Computed values

| Compound | Symmetry | measured | Method | Result |
|---|---|---|---|---|
| NiSO4 (nickel sulfate) | Cmcm, No. 63 | - | DFT-PBE | computed minimum direct band gap 1.39 eV |
| cesium silver indium chloride double perovskite | Fm-3m, No. 225 | - | HSEsol | computed minimum direct band gap 2.33 eV |
| PbFeO(BO3) | Pnma, No. 62 | volume = 12.39 Å³/atom (293 K, diffraction) | revTPSS | atomic volume 12.4 Å3/atom |
| CaC2 (calcium carbide) | I4/mmm, No. 139 | CaC2 (P-1): volume = 16.32 Å³/atom (diffraction) | DFT-PBE | atomic volume 16.1 Å3/atom |